BaPtAs (P6̄m2) by r²SCAN → net magnetic moment μ 0.00 Bohr magnetons per atom
Mg₄Pt₄Ag₂Ge₅ (I4̄), wavelength: 633, thickness: 10 by PBEsol → lowest of the three principal plasma energies 4.39 eV, intermediate-to-maximum principal plasma frequency ratio 0.94, R(633 nm) 75 %, −Re(ε)/Im(ε) at a wavelength of 633 nm 1.51, color coordinate L* 83, a* 0.00
alpha-zinc chloride by r2SCAN+rVV10 → frequency of the softest optical mode at the Brillouin-zone center 82 cm-1, ω_max(Γ) with LO–TO splitting 327 cm-1, mean polar phonon frequency 124 cm-1
antimony monoiodide (SbI) (C2/m) by rev-vdW-DF2 → E_form -0.19 eV atom⁻¹
Ca₃H(BH₄)₂As (C2), treated as non-magnetic by r²SCAN → cell volume per atom 12.9 A^3/atom
BaTiSiO5 (Cc) by r²SCAN → E_form -3.23 eV atom⁻¹
Ag₃In₃Te₄I₄ (P4̄) by r2SCAN+rVV10 → hole effective mass in the heaviest direction 1.82 m_0, splitting between the top two valence bands at the VBM 0.00 eV, minimum energy separation to the next conduction band for states near the CBM 0.72 eV, minimum splitting between the top two valence bands near the VBM 0.00 eV
RbNaBaH₄ (I4mm) by r²SCAN → theoretical density 3.14 g cm⁻³, signed distance to the hull of all other phases (positive above) 5 meV per atom, cohesive energy (E_coh) 2.31 eV atom⁻¹
Tl2CdGeTe4 (I-42m) by r2SCAN+rVV10 → net magnetic moment μ 0.00 Bohr magnetons per atom
ScTi₃CN₃ (Pm3̄m) by phonons alone in r2SCAN, at 300 K → electron MFP at room temperature from r²SCAN 6.5 nm
ScB₂C₂ (Pbcn) by PBEsol, Reuss's bound at 300 K → bulk modulus in the Reuss approximation at room temperature calculated with the PBEsol functional 174.2 GPa
TbScS2 (R-3m) by r²SCAN → theoretical density 5.72 g cm⁻³, DOS(EF) 0.476 per eV per atom
Ag2ZnI4 (I-4) by r2SCAN+rVV10 → pressure dependence of the mean index of refraction d⟨n⟩/dP 44.65 10⁻³ per GPa, highest photoelastic stress coefficient 74.37 per TPa, highest AO figure of merit for longitudinal acoustic waves 100.6 10⁻¹⁵ s³/kg, largest Brillouin scattering figure of merit n⁷p²/ρv 957.3 10⁻⁹ m² s/kg
defect chalcopyrite cadmium thiogallate (I4̄) by r2SCAN+rVV10 → m*_DOS,e 0.24 m_0, electron effective mass in the lightest direction 0.23 m_0, maximum directional electron effective mass 0.29 m_0, energy separation to the next conduction band at the CBM 1.10 eV, valence-band DOS effective mass 5.22 m_0, smallest principal effective mass of holes 1.14 m_0 [experiment: electron mass 0.21 m_e (single crystal, along c, 10 K, analysis of measured exciton spectra), hole mass 0.59 m_e (single crystal, 10 K, analysis of measured exciton spectra)]
LiAgI2 (P4/mmm), temperature: 300 by self-consistent phonons (a learned potential corrected by r2SCAN, on DFT's structure as the potential relaxed it when warm) → lowest static phonon frequency in the supercell at room temperature (SCPH, r2SCAN-corrected potential) 18 cm-1, static frequency of the softest cell-doubling mode at room temperature (SCPH, r2SCAN-corrected potential) 23 cm-1, static-limit frequency of the softest q = 0 optical phonon at room temperature from SCPH with a machine-learned force field corrected to r²SCAN 31 cm-1, static frequency of the softest zone-centre optic mode, when that mode is polar, from SCPH at room temperature using an r²SCAN-corrected interatomic potential 31 cm-1, SCPH anharmonicity score at room temperature for the structure relaxed by an r2SCAN-corrected machine-learned interatomic potential 0.55, F_vib(300 K, SCPH, r2SCAN-corrected MLIP) -79.7 meV per atom
Sr₂Ca₆P (Fm3̄m) by r²SCAN → E_form -0.31 eV atom⁻¹